Calculated properties

When HfSiO4 [P-6m2] (+1% isotropic strain within the (10-10) plane) is calculated with SevenNet-0 (machine-learned potential), the mean atomic volume is 23.5 Å³/atom. As measured, unstrained HfSiO4 (I41/amd) has a volume of 10.73 Å³/atom (diffraction). When TiN (+0.75% isotropic strain within the (001) plane) is calculated with PET-OMat-S (machine-learned potential), the mean atomic volume is 9.7 Å³/atom. As measured, unstrained TiN (Fm-3m) has a volume of 9.49 Å³/atom (diffraction). When VCr2Sn [Fm-3m] is calculated with SevenNet-0 (machine-learned potential), the mean atomic volume is 14.1 Å³/atom. When rocksalt SrO [Fm-3m] is calculated with DFT (PBE), the mean atomic volume is 17.5 Å³/atom. In the lab, SrO (Fm-3m) shows a volume of 17.01 Å³/atom (diffraction). We ran DFT (PBE) on CaIrS2O [Cmcm] (external pressure of 7.5 GPa) and found that its mean atomic volume is 15.4 Å³/atom. We ran PET-OMat-S (machine-learned potential) on ordered W0.5Mo0.5O3 [Amm2] (external pressure of 6 GPa) and found that its mean atomic volume is 13.9 Å³/atom. When ScSn2BiO6 [Imm2] is calculated with SevenNet-0 (machine-learned potential), the mean atomic volume is 15.6 Å³/atom. We ran PET-OMAD-S (machine-learned potential) on Sc3NbN4 [Pm-3m] and found that its mean atomic volume is 10.8 Å³/atom. When ScIn2N3 [Cmc21] (+1% axial strain in the [001] direction) is calculated with DFT (PBE), the mean atomic volume is 15.5 Å³/atom. When Y3C2Br [P-3m1] is calculated with DFT (LDA), the mean atomic volume is 18.5 Å³/atom. When Na3TaNb2O9 [Amm2] is calculated with DFT (PBEsol), the mean atomic volume is 12.3 Å³/atom. When ordered Ni2Ge0.5Si0.5 [P-6m2] (external pressure of 7.5 GPa) is calculated with DFT (PBE), the mean atomic volume is 11.2 Å³/atom. We ran PET-OMat-S (machine-learned potential) on TiMo4 [R-3m] (external pressure of 2 GPa) and found that its mean atomic volume is 16.1 Å³/atom. We ran DFT (PBE) on ScTaO4 [Pnc2] (+0.8% axial strain in the [001] direction) and found that its mean atomic volume is 11.9 Å³/atom. When GaBPSb [P3m1] (-0.8% isotropic strain within the (10-10) plane) is calculated with PET-MAD-S 1.6 (machine-learned potential), the mean atomic volume is 18.9 Å³/atom. When Ge3Si7 [R3m] (+2% biaxial strain in the (0001) plane) is calculated with DFT (PBEsol), the mean atomic volume is 21.4 Å³/atom. When PdNiSi2 [Pmm2] (-1.5% axial strain in the [001] direction) is calculated with PET-OMat-S (machine-learned potential) (remark: doubtful), the mean atomic volume is 13.0 Å³/atom. When TiZrO4 [P-4m2] is calculated with DFT (PBE), the mean atomic volume is 10.9 Å³/atom. When Ni7Al2Si2 [P-6m2] is calculated with DFT (PBE), the mean atomic volume is 11.9 Å³/atom. We ran DFT (PBEsol) on CsRbZrF6 [P-3m1] and found that its mean atomic volume is 18.3 Å³/atom. When Ba [P63/mmc] is calculated with DFT (LDA), the mean atomic volume is 53.4 Å³/atom. When Ba (Im-3m) is measured, the volume is 62.50 Å³/atom (5 K, diffraction). When rocksalt CaTe [Fm-3m] (external pressure of 0.5 GPa) is calculated with r2SCAN+D4, the mean atomic volume is 31.7 Å³/atom. As measured, CaTe (Fm-3m) at ambient pressure has a volume of 31.93 Å³/atom (diffraction). We ran MACE-MPA-0+D3(BJ) (machine-learned potential) on ordered In0.5Ga0.5Se [P-6m2] and found that its mean atomic volume is 27.5 Å³/atom. When ZrNiSi2 [Pmn21] is calculated with DFT (PBEsol), the mean atomic volume is 14.1 Å³/atom. We ran DFT (PBEsol) on tetragonal Sr3Ru2O7 (-3% axial strain in the [110] direction) and found that its mean atomic volume is 12.7 Å³/atom. When unstrained Sr3Ru2O7 (I4/mmm) is measured, the volume is 12.96 Å³/atom (diffraction). When ZrSiC2 [P3m1] (+1% axial strain in the [1-100] direction) is calculated with PET-MAD-S 1.6 (machine-learned potential), the mean atomic volume is 13.5 Å³/atom. When TaPbSe2 [P-6m2] is calculated with DFT (PBEsol), the mean atomic volume is 23.7 Å³/atom. Experimentally, TaPbSe2 (P-6m2) has a volume of 23.96 Å³/atom (diffraction). When Ga2BC2 [I4/mmm] is calculated with DFT (PBEsol), the mean atomic volume is 10.8 Å³/atom. We ran PBE+D3(BJ) on VZrS4 [P2/m] and found that its mean atomic volume is 18.8 Å³/atom. We ran DFT (LDA) on Ba2PbSb2 [Cmc21] and found that its mean atomic volume is 36.8 Å³/atom. When Hf2TiN3 [Immm] (+0.8% isotropic strain within the (001) plane) is calculated with PET-OMat-S (machine-learned potential), the mean atomic volume is 11.2 Å³/atom. When 2H-BaMnO3 [P63/mmc] (+1.5% isotropic strain within the (0001) plane) is calculated with MACE-MPA-0 (machine-learned potential), the mean atomic volume is 14.8 Å³/atom. As measured, unstrained BaMnO3 (P63/mmc) has a volume of 13.54 Å³/atom (diffraction).